DFT results

| formula | space group | case | experimental value | method | atomic volume [Å³/atom] |
|---|---|---|---|---|---|
| SrNiC2 | Amm2, #38 | - | - | DFT (r2SCAN) | 14.0 |
| inverse spinel MgFe2O4 | Imma, #74 | - | MgFe2O4 (P4122): volume 9.98 Å³/atom (diffraction) | r2SCAN+rVV10 | 10.3 |
| CaAl2SiO6 | Cc, #9 | - | - | DFT (r2SCAN) | 10.5 |
| Ni2CdB2 | Cmmm | - | - | DFT (r2SCAN) | 10.2 |
| TmPdGe | Pnma, #62 | - | - | DFT (PBE) | 19.1 |
| Li3Fe2O5 | C2/m, #12 | - | - | PBE+U | 9.1 |
| TlCuMn2Te4 | Imm2, #44 | - | - | r2SCAN+rVV10 | 26.2 |
| Hf2BTe MAX phase | - | - | - | r2SCAN+rVV10 | 18.5 |
| ZrPdSn | P63mc | - | ZrPdSn (F-43m): volume 21.05 Å³/atom (diffraction) | DFT (r2SCAN) | 20.3 |
| BaMgCl4 | Pnna, #52 | - | - | r2SCAN+rVV10 | 28.8 |
| Ba2NiSnO6 | Fm-3m, #225 | - | - | PBE+U | 14.1 |
| UZrO4 | P4/mmm, #123 | - | - | DFT (r2SCAN) | 12.3 |
| NbReSi4 | Cmmm | - | - | DFT (r2SCAN) | 13.6 |
| Ti3Pd5 | P4/mmm, #123 | - | - | DFT (r2SCAN) | 15.3 |
| K2Ba4Nb2O9(O2) | P1, #1 | no spin | - | DFT (r2SCAN) | 17.3 |
| SrCu2(BO3)2 | I-42m, #121 | - | volume 12.21 Å³/atom (100 K, diffraction) | DFT (r2SCAN) | 12.3 |
| CsKO2 | Pmn21 | - | - | DFT (r2SCAN) | 24.0 |
| Ca5Ru9Si4 | R-3m, #166 | - | - | DFT (r2SCAN) | 17.0 |
| ScPt2Be | Amm2, #38 | - | - | DFT (r2SCAN) | 15.1 |
| BaMgF4 | Cmc21, #36 | - | volume 14.50 Å³/atom (200 K, diffraction) | PBE0 | 14.8 |
| BaMo2O4 | C2/m, #12 | - | - | r2SCAN+U | 15.6 |
| CuThNTe | P4/nmm, #129 | - | - | r2SCAN+D4 | 20.0 |
| TiRhGa | P63/mmc, #194 | - | - | DFT (r2SCAN) | 14.5 |
| Co3Ru2Br12 | P31m, #157 | - | - | r2SCAN+U | 27.6 |
| NaBeN | R-3m | - | - | r2SCAN+rVV10 | 11.8 |
| CsLiF2 | Ima2, #46 | - | CsLiF2 (C2/c): volume 17.88 Å³/atom (diffraction) | r2SCAN0 | 17.2 |
| Zr5GeSb3 | P63/mcm, #193 | - | - | DFT (r2SCAN) | 21.2 |
| Na4AuSb2 | R-3m, #166 | - | - | DFT (r2SCAN) | 31.1 |
| CsHg4Cl5 | Immm, #71 | - | - | r2SCAN+rVV10 | 31.2 |
| ZnGa2GeN4 | I-4 | - | - | r2SCAN+rVV10 | 11.3 |
| (POCl3)(Cl2) | P21/m, #11 | - | - | r2SCAN+D4 | 25.5 |
| LiPr2OsO6 | P21/c | - | - | DFT (r2SCAN) | 12.3 |